First-principles data

[hybrid DFT (HSE06)] TiRbCsCl6 in F-43m, in the CsRbZrCl6 lattice: computed energy gap = 3.62 eV
[r²SCAN+rVV10] PbMg4Si in R3m, in the In4PbSi lattice: computed energy gap = 0.00 eV
[hybrid DFT (HSE06)] GaAuBr4, two-dimensional structure: computed energy gap = 1.77 eV
[hybrid DFT (HSE06)] In2ScAlN4 in Pm, on the lattice of In2GaAlN4: computed energy gap = 2.22 eV
[DFT-PBE] InAl2GaO6 in R3: computed energy gap = 2.88 eV
[WC] CuCaSe2 in P4/mmm: computed energy gap = 0.00 eV
[DFT (r2SCAN)] SbTaO4 in I-4m2: computed energy gap = 0.78 eV [experiment: SbTaO4 (phase not stated): band gap = 3.7 eV (powder)]
[DFT (LDA)] TiMoTa2Si4 in Pmm2: computed energy gap = 0.00 eV
[DFT (LDA)] B2 CuPd in Pm-3m: computed energy gap = 0.00 eV [experiment: band gap = 0 eV (metallic, no gap)]
[DFT (LDA)] AlB3N3As in Imm2, in the AlB3N3P lattice: computed energy gap = 0.89 eV
[PW91] CdPbS2 in R3m, pressurized to 2 GPa: computed energy gap = 1.07 eV
[DFT-PBE] MnP-type PdGe in Pnma, +1% uniaxial strain parallel to [100]: computed energy gap = 0.00 eV